Task: estimate the r2SCAN meta-GGA result for trigonal Al4 Ga1 In1 P6 (P3m1, No. 156) (-2% biaxial strain parallel to (0001)).
Answer: length of lattice vector a 3.841 Å, unit-cell edge length c 19.43 Å, density ρ 3.200 g/cm3, mean nearest-neighbour distance 2.365 Å, d_min(In–first shell) 2.460 Å and longest In–neighbour distance in the first coordination sphere 2.541 Å

Q: What does r2SCAN meta-GGA give for rhombohedral Mo1 Ta2 W4 (R-3m, No. 166)?
A: The length of lattice vector a is 4.507 Å, the unit-cell edge length c is 19.53 Å, the density ρ is 17.30 g/cm3, the mean nearest-neighbour distance is 2.730 Å, the d_min(Mo–first shell) is 2.759 Å and the longest Mo–neighbour distance in the first coordination sphere is 2.759 Å.

Task: estimate the r2SCAN meta-GGA result for rhombohedral C1 Ge1 Si1 Sn1 (R3m, No. 160).
Answer: length of lattice vector a 3.735 Å, unit-cell edge length c 18.38 Å, density ρ 5.191 g/cm3 and mean nearest-neighbour distance 2.096 Å

Task: estimate the HSE06 hybrid DFT result for monoclinic C3 Mg2 (C2/m, No. 12) ([001] axis strained uniaxially by +2.4%).
Answer: length of lattice vector a 4.744 Å, unit-cell edge length b 4.647 Å, unit-cell edge length c 5.129 Å, density ρ 2.579 g/cm3, mean nearest-neighbour distance 1.690 Å and d_min(C–first shell) 1.320 Å
In the lab, C3 Mg2 (C2/m) shows a = 4.831, b = 4.7 Å (synchrotron powder X-ray diffraction, on the paper's own axes). In the lab, unstrained C3 Mg2 (β, monoclinic, C2/m) shows a density of 2.58 g/cm³.

Q: What does r2SCAN meta-GGA give for tetragonal Au3 Mg1 Ti2 (P4/mmm, No. 123)?
A: The length of lattice vector a is 3.027 Å, the unit-cell edge length c is 11.23 Å, the density ρ is 11.48 g/cm3 and the mean nearest-neighbour distance is 2.832 Å.

Task: estimate the r2SCAN+D3(BJ) result for rhombohedral H2 I1 La1 (R-3m, No. 166).
Answer: length of lattice vector a 4.103 Å, unit-cell edge length c 34.16 Å, density ρ 5.358 g/cm3 and mean nearest-neighbour distance 2.605 Å

Task: estimate the r2SCAN meta-GGA result for hexagonal BaBr2 (P-62m, No. 189) ([1-100] axis strained uniaxially by -3%).
Answer: length of lattice vector a 8.383 Å, unit-cell edge length c 4.928 Å, density ρ 4.830 g/cm3, mean nearest-neighbour distance 3.285 Å, d_min(Br–first shell) 3.180 Å and longest Br–neighbour distance in the first coordination sphere 3.933 Å
As measured, unstrained BaBr2 (Pnma) has a density of 4.79 g/cm³.

Q: What does r2SCAN meta-GGA give for Ag2Al2STeSe2 (C2)?
A: The length of lattice vector a is 12.40 Å, the unit-cell edge length b is 6.007 Å, the unit-cell edge length c is 6.060 Å, the density ρ is 4.854 g/cm3, the mean nearest-neighbour distance is 2.416 Å and the conventional-cell β is 117.1 °.

Q: What does rVV10 give for alpha-O (C2/m)?
A: The length of lattice vector a is 5.794 Å, the density ρ is 1.537 g/cm3 and the conventional-cell β is 122.9 °.
Experiment gives O (C2/m) a density of 1.53 g/cm³ (α, crystallographic).

Q: What does r2SCAN meta-GGA give for 2H-Si0.5Ge0.5 (+1.2% biaxial strain parallel to (0001))?
A: The length of lattice vector a is 3.950 Å, the unit-cell edge length c is 6.434 Å, the density ρ is 3.847 g/cm3, the mean nearest-neighbour distance is 2.417 Å, the d_min(Ge–first shell) is 2.417 Å and the longest Ge–neighbour distance in the first coordination sphere is 2.417 Å.

Task: estimate the r2SCAN meta-GGA result for tetragonal Ag1 Cd2 Ga1 S4 (I-42m, No. 121).
Answer: length of lattice vector a 5.828 Å, unit-cell edge length c 11.04 Å, density ρ 4.701 g/cm3 and mean nearest-neighbour distance 2.385 Å
In experiments on Ag1 Cd2 Ga1 S4 (orthorhombic), the density is 4.7557 g/cm³ (X-ray density from lattice parameters).

Task: estimate the r2SCAN meta-GGA result for Cu2CdSiS4 (Pmn21) (at 2.5 GPa).
Answer: length of lattice vector a 7.541 Å, unit-cell edge length b 6.366 Å, unit-cell edge length c 6.188 Å, density ρ 4.425 g/cm3, mean nearest-neighbour distance 2.213 Å and d_min(Cd–first shell) 2.517 Å
In experiments on Cu2CdSiS4 (Pmn21), a = 7.6, b = 6.48, c = 6.25 Å (diffraction, on the paper's own axes). In experiments on Cu2CdSiS4 (orthorhombic, Pmn21) at ambient pressure, the density is 4.27 g/cm³ (X-ray density).